HfSiO4 (#141), +2% biaxial strain in the (110) plane by SevenNet-l3i5 (machine-learned potential) -> energy relative to the unstrained cell 8.445 meV/atom, mean in-plane stress, positive in tension 6.122 GPa
gold gallium telluride (AuGaTe2) (#1), +1% biaxial strain in the (001) plane, other dimensions held by rVV10 -> lowest optical phonon at the zone centre (negative if imaginary) 24.86 cm⁻¹
Sn3HfSSe7 (#156), +2.4% biaxial strain in the (0001) plane by HSE06+D3(BJ) -> computed band gap 0.98 eV
HfTeH2 (#160) by PET-OMAD-S (machine-learned potential) -> bulk modulus 91 GPa
PtRh3 (Pmm2) by PET-OMAD-S (machine-learned potential) -> formation energy 0.03 eV/atom
δ′-NbN by PBEsol -> density of states within about 0.4 eV of the Fermi level 0.218 states/eV per atom
manganese zinc telluride (MnZn3Te4) (#111) by r²SCAN -> volume 29.3 Å³/atom
strontium palladium phosphide (SrPdP) (#109), -0.5% uniaxial strain along [100] by MACE-MPA-0 (machine-learned potential) -> energy relative to the unstrained cell 0.137 meV/atom, uniaxial stress, positive in tension -0.398 GPa
SiC (#40) by r²SCAN -> formation energy 0.76 eV/atom; vs experimental value: SiC (F-43m): formation enthalpy -73.1 kJ/mol (give or take 0.033, at 298 K)
rubidium titanium fluoride (Rb2TiF6) (#225) by B3PW91 -> computed band gap 7.50 eV
Ca2SiSe2S2 (#9) by r²SCAN -> hole mass (harmonic mean over directions) 1.171 m_e, highest zone-centre vibration of the computed cell 537.8 cm⁻¹, energy of mixing from Ca2SiS4 and Ca2SiSe4 in the Ama2 structure -7.64 meV/atom
Heusler AlNi2V by PBEsol -> density of states within about 0.2 eV of the Fermi level 0.966 states/eV per atom, mean Fermi velocity 2.314 10⁵ m/s, Drude plasma energy (mean over directions) 3.552 eV, resistivity times mean free path, ρλ (mean over directions) 10.27 10⁻¹⁶ Ω m²